Simulation summary

Formula	Space group	System	Method	Remark	Result	measured
R-niobia	-	-3% uniaxial strain along [001], other dimensions held	PBEsol	without LO-TO splitting	highest optical phonon frequency at Γ 829 cm^-1	unstrained Nb2O5 (N, C2/m): highest zone-centre phonon 995 cm⁻¹ (298 K)
CuGaHg2S2Se2	P1	-	r2SCAN	-	ρ 6.649 g/cc; mean NN distance 2.389 Å; lattice constant a 5.793 Å; b-axis length 5.796 Å; c-axis lattice parameter 6.921 Å; average distance from Se to its 4 nearest neighbors 2.552 Å	-
Pb3S4Se2Sn3	P3m1	+2% uniaxial strain along [0001], other dimensions held	B3PW91	-	calculated energy gap 1.04 eV	-
O9Sr3Ti2Zr	P-3m1	-	HSE03	-	calculated minimum direct band gap 3.682 eV	-
ordered AlSb0.5As0.5	P4/mmm	-	PET-OMat-S (machine-learned potential)	-	isotropic shear modulus μ (Hill approximation) 18.93 GPa; VRH-averaged elastic modulus E 51.37 GPa; elastic stiffness coefficient c11 84.62 GPa; elastic stiffness coefficient c12 70.86 GPa; elastic stiffness coefficient c13 23.04 GPa; elastic stiffness coefficient c33 134.2 GPa	-
C2SiTi	P-4m2	at 1.5 GPa	LDA	-	calculated energy gap 0.30 eV	-
ordered Hg0.5Zn0.5Se	I-42d	at 4.5 GPa	GAM	without LO-TO splitting	highest optical phonon frequency at Γ 215 cm^-1	-
LaAu4	I4/mmm	-	HSE06	-	electronic density of states near the Fermi level (within about 0.4 eV) 0.311 states/eV per atom	-
alpha-Ti	P63/mmc	-	GFN1-xTB (tight binding)	without LO-TO splitting	highest optical phonon frequency at Γ 307 cm^-1	-
Co2SnZr2	Cmmm	-	r2SCAN	-	bulk modulus K 130 GPa	-
Br4Cs2InK	P2/m	at 1.5 GPa	r2SCAN	-	lattice constant a 8.302 Å; b-axis length 4.760 Å; c-axis lattice parameter 8.315 Å; ρ 3.954 g/cc; mean NN distance 3.318 Å; min. Br–1NN distance 3.242 Å	-
Zn2SiO4	I-42m	+1% uniaxial strain along [001], other dimensions held	LDA	-	strain energy E_s 0.423 meV/atom; tension-positive uniaxial stress 1.164 GPa	-
calcium bromide fluoride (CaBrF)	F-43m	-	r²SCAN+D3(BJ)-ATM	-	⟨ε_∞⟩ 2.796; directionally averaged long-wavelength refractive index 1.672; n_e − n_o 0.000	-
Cd2Pt	Fm-3m	-	LDA	-	lowest zone-center optical phonon frequency (negative if imaginary) 142.8 cm^-1	-
HfPtS8Sn2	C2/m	-	r2SCAN	-	lowest zone-center optical phonon frequency (negative if imaginary) -36.50 cm^-1	-
AlGeTi	P-62m	-	r2SCAN	-	net spin moment 0.18 μ_B/atom	-
Nb2MoCo	P4/mmm	+1.2% uniaxial strain along [001]	HSE06	-	calculated energy gap 0.00 eV	-
B2C2Sr	P4/mbm	-	MACE-MPA-0 (machine-learned potential)	-	volume 11.6 Å^3/atom	-
Au4Ba2GaIn2Zn	C222	+2% biaxial strain in the (001) plane	r²SCAN+SOC	doubtful	electronic density of states near the Fermi level (within about 0.2 eV) 0.512 states/eV per atom	-
In7N2P5	R3m	-	PBEsol	-	formation enthalpy -0.02 eV atom⁻¹	-
Ni2GeSi	Pmc21	-	HSE12+SOC	-	volume 12.4 Å^3/atom	-
AgAl2IS3	Cm	-	r2SCAN	-	lowest zone-center optical phonon frequency (negative if imaginary) 29.33 cm^-1	-
Ba2Ga	I4/mmm	-	PBEsol	-	in-plane ρλ product 17.22 10⁻¹⁶ Ω m²; ρ × λ parallel to the c axis 50.31 10⁻¹⁶ Ω m²; Poisson's ratio (Voigt–Reuss–Hill average) 0.214; longitudinal wave velocity of the polycrystalline aggregate 2.592 km s⁻¹; S-wave velocity of the polycrystalline material 1.564 km s⁻¹; Debye characteristic temperature from elastic data 150.3 K	-
CuHfPdSn	F-43m	-	HSE06	-	elastic stiffness coefficient c44 68.07 GPa; Poisson's ratio (Voigt–Reuss–Hill average) 0.382	-
Cr2MoNb2Ta	Cmmm	+1.2% biaxial strain in the (010) plane	r2SCAN	-	electronic density of states near the Fermi level (within about 0.2 eV) 0.778 states/eV per atom; strain energy E_s 4.407 meV/atom; mean in-plane stress (negative in compression) 3.666 GPa	-
MnNb2Ti	Immm	-	HSE06	-	lowest zone-center optical phonon frequency (negative if imaginary) 167.9 cm^-1	-
Nb4Pt	Fmmm	-	PET-OMat-S (machine-learned potential)	-	volume 17.7 Å^3/atom	-
strontium zincate (SrZnO2)	R-3m	-	PBEsol	-	formation enthalpy -1.96 eV atom⁻¹	-
MoPt4	I4/m	-	PBEsol	-	lowest zone-center optical phonon frequency (negative if imaginary) 118.8 cm^-1	-
alpha-platinum(IV) oxide	P6_3mc	-	r²SCAN+rVV10	-	calculated energy gap 1.56 eV	PtO2 (P-3m1): band gap 1.3 eV (film, optical)
selenium oxydifluoride (SeOF2)	P1	at 3 GPa	rVV10	-	lattice constant a 3.582 Å; b-axis length 4.365 Å; c-axis lattice parameter 4.484 Å; ρ 3.862 g/cc; mean NN distance 1.720 Å; min. O–1NN distance 1.619 Å	-
Cd2Ge2AsP2Sb	C2	-	r2SCAN	-	CBM effective mass 0.04 m_0	-